First-principles data

1. RhPt in P4/mmm: r2SCAN+rVV10 density of states within about 0.2 eV of the Fermi energy 1.673 states/eV per atom, average Fermi velocity 4.061 10⁵ m/s
2. In₄GaPAs₄ in Imm2: DFT-PBEsol formation energy -0.21 eV per atom
3. Hf2FeCoAl8 in I4/mmm: DFT (r2SCAN) formation energy -0.30 eV per atom
4. Ta₂NbB₄ in Immm: DFT-PBEsol mean atomic volume 10.2 A^3/atom
5. montroydite (HgO) in Pnma, applied [100]–[001] shear of +3.38%: rVV10 energy relative to the unstrained structure 0.510 meV/atom, shearing stress (τ) 0.285 GPa
6. Al2AsSb in R3m, -0.5% uniaxial strain along [11-20]: DFT (r2SCAN) energy relative to the unstrained structure 0.204 meV/atom, uniaxial stress (+ tensile, − compressive) -0.492 GPa
7. Sn₂Si₃C₄Ge in R3m: MS-PBEl density of states within about 0.2 eV of the Fermi energy 0.099 states/eV per atom
8. La₂CoSn in R3m: RPA@r2SCAN formation energy -0.26 eV per atom
9. YGaOSe₂ in P4/nmm, with the lattice vectors of YInOSe₂: DFT-PBEsol (remark: without LO-TO splitting) maximum zone-center phonon frequency (no LO-TO splitting) 480 cm⁻¹
10. CaLa₂TiO₆ in C2/m: DFT-PBEsol me* 1.42 m₀
11. In₂Al₂PAs₃ in R3m, applied [1-100]–[11-20] shear of +1.12%: DFT-PBEsol (remark: without LO-TO splitting) maximum zone-center phonon frequency (no LO-TO splitting) 365 cm⁻¹
12. Y₂MnRe₃Al₄C₂ in Fmmm: rMS-RPBEl calculated Eg 0.00 eV
13. Ta₃Cr in P4/mmm: DFT-PBEsol mean atomic volume 16.0 A^3/atom
14. Pb₇S₂Se₂Te₃ in R-3m: PET-OMat-S (machine-learned potential) elastic stiffness c44 34.36 GPa, ν (Hill average) 0.291, longitudinal acoustic velocity (polycrystalline average) 3.039 km/s, vt (polycrystal) 1.649 km/s, Debye temperature ΘD from the average sound velocity 173.8 K
15. Zr4PtCu in Cmmm: r2SCAN+rVV10 mean atomic volume 19.5 A^3/atom
16. ZrIn2Zn in I4/mmm: hybrid DFT (HSE06) density of states within about 0.2 eV of the Fermi energy 0.565 states/eV per atom, average Fermi velocity 5.738 10⁵ m/s, Voigt–Reuss–Hill shear modulus 56.22 GPa, Young's modulus E in the Hill approximation 139.0 GPa, elastic stiffness c11 143.2 GPa, elastic stiffness c12 73.99 GPa
17. Cs₃BS₃ in P6₃/m: DFT-PBEsol ω_max(Γ) of the simulation cell 803.3 cm⁻¹, harmonic mean of the directional hole effective masses 2.330 m₀
18. hexagonal CdS, [1-100] axis strained uniaxially by -0.75%: HISS+SOC mean atomic volume 25.0 A^3/atom; vs lab value: unstrained CdS (P63mc): volume = 25.12 Å³/atom (diffraction)
19. LuTlS₂ in R-3m: DFT-PBEsol calculated minimum direct band gap 2.263 eV
20. Ba₄Cd₂BiAs₃ in Cm: DFT (r2SCAN) average distance from Bi to its 2 nearest neighbors 3.111 angstrom, average distance from As to its 2 nearest neighbors 2.838 angstrom
21. GaAl₃N₃As in P3m1: HSE12s mean atomic volume 13.0 A^3/atom
22. RbNaS in P-6m2: MS2 formation energy -1.08 eV per atom
23. Ta2Sn in I4/mmm: DFT (r2SCAN) mean atomic volume 19.0 A^3/atom
24. KHg2-type SrAl₂: DFT (r2SCAN) (remark: doubtful) orientationally averaged unscreened plasma frequency 2.364 eV
25. Al₄NP₂As in Pmm2, [001] axis strained uniaxially by -0.5%: hybrid DFT (HSE06) calculated minimum direct band gap 1.594 eV
26. Ag₂Si in R-3m: DFT-PBEsol B0 109 GPa
27. CaAuO2 in C2/m: DFT (LDA) (remark: doubtful: it includes the strain energy of another functional's geometry) formation energy -1.94 eV per atom
28. BiPTe₂S in P2/m: HSE06+D3(BJ) calculated minimum direct band gap 0.235 eV
29. CoAl2 in Fm-3m: MACE-MPA-0 (machine-learned potential) (remark: without LO-TO splitting) maximum zone-center phonon frequency (no LO-TO splitting) 280 cm⁻¹
30. In₂Ga₄AlP₇ in Imm2: DFT-PBEsol vt (polycrystal) 3.266 km/s, Debye temperature ΘD from the average sound velocity 388.4 K, harmonic mean of the directional hole effective masses 0.246 m₀
31. Ta3VCr8 in P-4m2: DFT-PBEsol B0 257 GPa
32. Sr₂Mg₂CdAgSn₄ in C222: DFT (LDA) density of states within about 0.4 eV of the Fermi energy 0.285 states/eV per atom, alloy formation enthalpy from the I-4m2 parent compounds SrMgAgSn₂ and SrMgCdSn₂ -5.120 meV/atom